Calculated properties

HSE06 gives In4B4P2SbAs5 (space group I-42m) a calculated band gap Eg of 0.50 eV.
HSE06 gives a (100)-oriented film of GdVO4 (about 7 Å thick, with Se for the outermost O) a maximum spin magnetic moment on a single atom of 6.931 μB.
optB88-vdW gives tellurium-site bismuth in CdZn2STe2 (space group C222) (25% Bi) a calculated electronic gap between occupied and empty levels of 0.000 eV.
HSE06 predicts that LaSF(11-20) surface (space group P-6m2) (8.2 Å film) has an average nearest-neighbour interatomic distance of 2.510 Å, a film thickness (nucleus to nucleus) of 6.592 Å and a shortest interatomic distance of 2.282 Å.
HSE06 predicts that Ti3Co (space group Imm2) has a calculated band gap Eg of 0.00 eV. Experiment gives Ti3Co (phase not stated) a band gap of 0 eV (a metal, no gap).
HSE06 gives Ti3TaC2 (space group P6_3/mmc) a density of states within about 0.4 eV of the Fermi energy of 0.457 states/eV per atom.
optPBE-vdW gives Sr substituting for Ba in Ba2LaPd4Sn3 (space group C222) (1 in 6) a density of states within about 0.4 eV of the Fermi energy of 0.615 states/eV per atom.
r²SCAN+D4+SOC predicts that a neutral missing selenium atom (next to 1 Be and 3 Zn) in Be2CdZn2Se5 (space group R3m) (40-atom cell, from the pure elements) (remark: doubtful: it includes the strain energy of another functional's geometry) has a ΔEf of 4.21 eV.
SevenNet-0 (machine-learned potential) gives Cu2GeSe3 (space group Cmc2_1) a K0 of 58 GPa.
r2SCAN gives SnSi3CGe3(11-20) surface (space group R3m) (7.6 Å film) an ionization potential of 4.89 eV.
PBEsol predicts that PdZrSb2 (space group P4/nmm) has a density of states within about 0.2 eV of the Fermi energy of 0.404 states/eV per atom, an isotropic shear modulus μ (Hill approximation) of 42.50 GPa, an E_VRH of 113.1 GPa, a c11 of 156.1 GPa, a c12 of 92.13 GPa and a c13 of 90.42 GPa.
PBEsol+SOC predicts that NiC2N2S2 (space group C2/m) has a maximum spin magnetic moment on a single atom of 1.287 μB and a maximum on-site orbital magnetic moment (absolute value) of 0.102 μB. When it is measured, the ordered moment is 1.75 μB (for Ni, at 1.5 K, by neutron diffraction, on a powder).